- Cr3Si-type Nb3Al: r2SCAN N(E) within ~0.2 eV of EF 1.482 states/eV per atom
- Pt (Fm-3m): PBE N(E) within ~0.2 eV of EF 1.869 states/eV per atom, Fermi velocity averaged over the Fermi surface 4.131 10⁵ m/s, isotropic shear modulus μ (Hill approximation) 55.41 GPa, VRH-averaged elastic modulus E 154.9 GPa, C11 311.1 GPa, C12 221.8 GPa [experiment: shear modulus = 64 GPa (fcc), Young's modulus = 170 GPa (fcc, 293 K), C11 = 358 GPa (extrapolated to 0 K), C12 = 250.7 GPa (fcc, 298 K)]
- alpha-NiS (P63/mmc), +3.6% biaxial strain in the (0001) plane: AM05 N(E) within ~0.2 eV of EF 0.720 states/eV per atom, Fermi velocity averaged over the Fermi surface 3.499 10⁵ m/s, energy difference ΔE with respect to the unstrained lattice 25.39 meV per atom, mean in-plane stress σ∥ (positive = tensile) 8.588 GPa
- TaNbAsP (Imm2), +0.8% biaxial strain in the (001) plane: PBE N(E) within ~0.2 eV of EF 0.179 states/eV per atom, energy difference ΔE with respect to the unstrained lattice 2.130 meV per atom, mean in-plane stress σ∥ (positive = tensile) 2.684 GPa